crystal; space group; case; theory; remark; result; measured
half-Heusler NbIrGe; -; -; HSE06 hybrid DFT; -; volume 17.7 Å³/atom; NbIrGe (Pnma): volume = 15.52 Å³/atom (diffraction)
MgCdSb4; F222; -; r2SCAN+rVV10; -; calculated band gap 0.89 eV; -
barium scandium telluride (BaSc3Te6); No. 12; (0 2 1) surface plane; r2SCAN meta-GGA; -; work function 5.20 eV; -
Cr1 F1 O4 Y1; No. 12; -; r2SCAN meta-GGA; -; "shear modulus 28 GPa; Young's modulus 75 GPa"; -
HfW2O8 (hafnium tungstate); No. 164; -; HSE06 with spin-orbit coupling where it matters, at 300 K; -; density-of-states mass of the holes in HSE06 14.61 mₑ; -
barium hafnium tantalum selenide (Ba3HfTa2Se9); No. 194; (20-21) surface plane; r2SCAN+U; may be polar; surface energy 0.47 J/m2; -
Y4Al4O11; P1; -; r2SCAN meta-GGA; -; formation energy -3.46 eV/atom; -
half-Heusler MgAuSn; No. 216; wavelength: 633, thickness: 10; PBEsol, for the best-conducting or the mean polarisation; above a zero of ε1 at 1.95 eV that is too damped to count; energy of the lowest plasmon for the best-conducting or the mean polarisation 11.19 eV; -
strontium tantalum sulfide (SrTaS3); No. 62; -; DFT (PBEsol); -; formation energy -1.48 eV/atom; -
delafossite copper indium oxide; -; -; HSE06 hybrid DFT; -; calculated least direct gap 2.64 eV; -
Sr-In-Sn compound SrInSn4; No. 65; -; DFT (PBEsol); -; volume 27.6 Å³/atom; -
niobium nitride (Nb3N4); No. 217; -; r2SCAN meta-GGA; -; formation energy -1.04 eV/atom; -
dysprosium lead nitride (Dy2PbN); No. 194; -; Meep, on r2SCAN; -; "wire-grid extinction ratio at 365 nm 19.3 dB; wire-grid transmittance at 365 nm 63 %"; -
scandium aluminum nitride (ScAl6N7); No. 173; -; HSE06 hybrid DFT; -; calculated band gap 5.26 eV; -
VO(AsO4) (vanadyl arsenate); No. 62; -; r2SCAN+U; -; volume 13.0 Å³/atom; VO(AsO4) (P21/c): volume = 11.92 Å³/atom (298 K, diffraction)
TiBr2 (titanium dibromide); No. 194; -; optB86b-vdW; -; volume 22.6 Å³/atom; -
C2 Hf3 O1; No. 164; -; r2SCAN meta-GGA; -; bulk modulus 223 GPa; -
perovskite-type YRh3B; No. 221; (2 2 1) surface plane; r2SCAN+rVV10; -; surface energy 2.66 J/m2; -
Se2 Te1 Zn3; No. 9; -; r2SCAN+rVV10; -; "lattice thermal conductivity along a at 300 K by the Boltzmann equation in r2SCAN 11.70 W/(m K); lattice thermal conductivity along b at 300 K by the Boltzmann equation in r2SCAN 10.34 W/(m K); lattice thermal conductivity along c at 300 K by the Boltzmann equation in r2SCAN 11.75 W/(m K); free path beyond which half of the heat is carried at 300 K by the Boltzmann equation in r2SCAN 137.1 nm; mean lattice thermal conductivity with one isotope of each element at 300 K by the Boltzmann equation in r2SCAN 11.60 W/(m K); share of the heat-carrying phonons' scattering that is by four-phonon collisions at 300 K by the Boltzmann equation in r2SCAN 15.0 %"; -
barium palladium arsenide (Ba4PdAs2); No. 122; temperature: 600, bands: hse06, carriers: electrons, doping: 19; phonons at Γ and the response to a field (r2SCAN+rVV10); -; "static permittivity, as AMSET was given it 26.7; polar phonon's effective energy 16 meV"; -
Ag1 Ba3 Bi2 Hg1 K1; No. 25; -; r2SCAN+rVV10; -; magnetic moment 0.00 μB/atom; -
C4 Si3; No. 33; -; r2SCAN, of the electrons alone, at long wavelengths; -; "birefringence 0.863; refractive index 3.095"; -
gadolinium gold oxide (GdAuO3); No. 57; -; HSE06, on the structure from r2SCAN; -; electronic permittivity in HSE06 4.94; -
La2ZrTiO4N2; P21; -; r2SCAN with the gap of HSE06, with independent particles; -; "film's extinction coefficient k at 532 nm 0.15; film's refractive index n at 532 nm 2.89"; -